DFT results

Crystal	Symmetry	Case	experimental value	Method	Remark	V/N [Å3/atom]
Ag2 Ba1 Ni3	P6/mmm	-	-	HSE06	doubtful: a missing or small moment may come from starting with too little spin, or none	18.0
chalcostibite CuSbS2	Pnma	-2.4% biaxial strain in the (001) plane	unstrained CuSbS2 (Pnma): volume = 20.69 Å³/atom (diffraction)	WC	-	20.0